DFT results

As measured, IrGe (Pnma) has a volume of 15.37 Å³/atom (diffraction). Within r2SCAN, IrGe (P213, no. 198) is found to have a volume of 16.0 Å³/atom.
Within r2SCAN+U+rVV10, Na2CuV2F14 (P21/c, no. 14) is found to have a volume of 15.2 Å³/atom.